Simulation summary

compound	symmetry	theory	remark	result	observed
LaGa6Zn	P4/mmm	DFT (PBEsol)	-	density of electronic states g(E) within roughly 0.2 eV on either side of the Fermi level 0.333 states/eV per atom; VRH shear modulus G 32.97 GPa; E_Hill 86.07 GPa; elastic stiffness c11 94.69 GPa; elastic stiffness c12 69.04 GPa; elastic stiffness c13 47.37 GPa	-
Sc4CN	P2/m	DFT (r2SCAN)	-	formation energy from the elements -1.01 eV per atom	-
CoIrPt8	P4/m	DFT (PBEsol)	-	calculated band gap 0.00 eV	-
GaVF₆	R-3	DFT (PBEsol)	without LO-TO splitting	highest phonon wavenumber at q = 0 (without LO–TO splitting) 627 cm^-1	-
Al₃BP₃Sb	Pmm2	PET-OMat-S (machine-learned potential)	-	VRH shear modulus G 41.90 GPa; E_Hill 107.4 GPa; ν_VRH 0.281; HV (empirical estimate) 6.326 GPa; longitudinal acoustic velocity (polycrystalline average) 6.631 km s⁻¹; transverse wave speed cT in a polycrystalline solid 3.657 km s⁻¹	-
VAg₃SSe₃	R3m	DFT (r2SCAN)	-	formation energy from the elements -0.42 eV per atom	-
aluminum(III) oxide (Al₂O₃)	P6₃/mmc	MACE-MPA-0 (machine-learned potential)	without LO-TO splitting	highest phonon wavenumber at q = 0 (without LO–TO splitting) 811 cm^-1	Al2O3 (corundum, R-3c): highest zone-centre phonon = 751 cm⁻¹ (ceramic, Raman backscattering)
Ga4AlN5	I-4m2	DFT (r2SCAN)	without LO-TO splitting	highest phonon wavenumber at q = 0 (without LO–TO splitting) 783 cm^-1	-